Computed values

PBEsol gives PtCu2 (P-3m1) (remark: without LO-TO splitting) a highest optical phonon frequency at Γ of 251 cm⁻¹. MACE-MPA-0 (machine-learned potential) predicts that YCoZnAl2 (I4mm) (remark: doubtful: it relaxed to a cell whose proportions differ from the given one's by over 8%) has a Hill shear modulus of 33.32 GPa, a Hill-averaged Young's modulus of 88.61 GPa, a second-order elastic constant C11 of 107.4 GPa, a second-order elastic constant C12 of 71.12 GPa, a second-order elastic constant C13 of 77.22 GPa and a second-order elastic constant C33 of 116.5 GPa. BEEF-vdW gives Li3N (Pm-3m) (+2% uniaxial strain along [001]) a calculated minimum vertical band gap of 1.694 eV. r2SCAN gives Ca2HfZrSbP3 (Pm, #6) a cell volume per atom of 22.8 Å^3/atom. r2SCAN predicts that NiMoP2 (P63/mmc) has an electron-phonon resistivity at 300 K of 21.8 micro-ohm cm. PBEsol+D3(BJ) gives Cs2AlF5 (P4/mmm, #123) a cell volume per atom of 19.6 Å^3/atom. As measured, Cs2AlF5 (Pmn21) has a volume of 19.29 Å³/atom (295 K, diffraction). r2SCAN predicts that CsK3Au2BiSb (Pm, #6) has a cell volume per atom of 37.1 Å^3/atom. HSE06+BSE predicts that Li7O2I3 (I4/mmm) (on the lattice of Li7O2Br3) has a refractive index at λ = 589 nm from the Bethe–Salpeter equation of 2.335. HSE06 predicts that CuAuGa2S4 (I-4) has a calculated minimum vertical band gap of 1.628 eV. r2SCAN gives Rb2CuAgZn2Se4 (C2/m, #12) (remark: without LO-TO splitting) a highest optical phonon frequency at Γ of 311 cm⁻¹. r²SCAN+D3(BJ)-ATM predicts that CsRbZnSe (F-43m, #216) has a harmonic mean of the directional hole effective masses of 0.966 m_e. PBEsol+SOC predicts that NiCoS2 (R-3m) has a calculated bandgap of 0.00 eV. LDA gives Sc2SbSe (P4/mmm, #123) (keeping the Sc2AsSe lattice) an electronic DOS in a window of about ±0.2 eV centered on the Fermi energy of 0.376 states/eV per atom and a ⟨vF⟩ of 6.307 10⁵ m/s. r2SCAN predicts that AgZnVSO3 (P1, #1) has a bulk modulus K of 43 GPa. AM05 predicts that BeZn4S5 (I-4m2, #119) ((001) in-plane biaxial strain of +2.4%) has a total energy per atom referenced to zero strain of 6.403 meV/atom and a direction-averaged in-plane stress σip (positive for tension) of 2.322 GPa. LDA gives m-HfO2 a cell volume per atom of 11.0 Å^3/atom. In the lab, HfO2 (P21/c) shows a volume of 11.53 Å³/atom (diffraction). PBEsol gives MgRuRhSi (F-43m, #216) an electronic DOS in a window of about ±0.2 eV centered on the Fermi energy of 0.305 states/eV per atom, a ⟨vF⟩ of 7.528 10⁵ m/s, a Hill shear modulus of 103.9 GPa, a Hill-averaged Young's modulus of 267.1 GPa, a second-order elastic constant C11 of 372.6 GPa and a second-order elastic constant C12 of 125.2 GPa. BEEF-vdW predicts that Al4PAsSb2 (I-4, #82) has a conduction-band effective mass of 0.34 m_e. PBEsol gives La2NiGa (Amm2, #38) (keeping the La2PtGa lattice) an electronic DOS in a window of about ±0.2 eV centered on the Fermi energy of 1.332 states/eV per atom, a ⟨vF⟩ of 1.880 10⁵ m/s, an isotropically averaged Drude plasma energy of 2.596 eV and a mean ρ0 × λ over crystal directions of 16.64 10⁻¹⁶ Ω m². r²SCAN+rVV10 gives Sc4TiVNi6 (C2/m, #12) a cell volume per atom of 14.6 Å^3/atom. r²SCAN+D3(BJ) gives SrIn2Se4 (I422) a formation energy per atom of -1.18 eV atom⁻¹. PET-OMat-S (machine-learned potential) predicts that MoW3 (Immm, #71) ((010) in-plane biaxial strain of +2%) has a lowest Γ-point phonon frequency excluding acoustic modes (imaginary reported as negative) of 108.3 cm⁻¹. MACE-MPA-0 (machine-learned potential) gives TiNiGa (P-62m) a formation energy per atom of -0.54 eV atom⁻¹. HSE06 gives MgHg3Se2Te2 (Cmm2, #35) (remark: doubtful: it includes the strain energy of another functional's geometry) a formation energy per atom of -0.51 eV atom⁻¹. PET-OMat-S (machine-learned potential) predicts that HgGa4P4Te (R3m, #160) has a cell volume per atom of 23.3 Å^3/atom. PET-OMat-S (machine-learned potential) predicts that V3CuAg (Cmcm) has a Hill shear modulus of 41.66 GPa, a Hill-averaged Young's modulus of 114.2 GPa, a frequency of the highest optical mode at Γ in the computed cell of 295.6 cm⁻¹, an enthalpy of mixing ΔH_mix from the I4/mmm end members V3Ag2 and V3Cu2 of 47.05 meV/atom, a ν (Hill average) of 0.370 and an isotropic aggregate VP of 5.144 km s⁻¹. HSE06 predicts that Sr5EuMg2Ag4 (I4/mmm) has an electronic DOS in a window of about ±0.4 eV centered on the Fermi energy of 0.695 states/eV per atom, a near-EF spin polarization of 2.08 % and a highest spin magnetic moment among all atomic sites of 7.079 Bohr magnetons. PET-MAD-S 1.6 (machine-learned potential) gives Ti2NbB2 (P4/mbm, #127) a cell volume per atom of 12.1 Å^3/atom. rev-vdW-DF2 gives K4Se3S (P3m1, #156) a harmonic mean of the directional hole effective masses of 0.824 m_e. WC predicts that Ba4Zr3O10 (I4/mmm, #139) has a formation energy per atom of -3.30 eV atom⁻¹. vdW-DF-C09 gives NiSnF6 (R-3, #148) ([0001] axis strained uniaxially by -1%) (remark: doubtful: it relaxed to a cell whose proportions differ from the given one's by over 8%) a cell volume per atom of 11.9 Å^3/atom. As measured, unstrained NiSnF6 (R-3) has a volume of 13.18 Å³/atom (diffraction). rVV10 gives SOCl2 (P21/m) a lowest Γ-point phonon frequency excluding acoustic modes (imaginary reported as negative) of 42.58 cm⁻¹.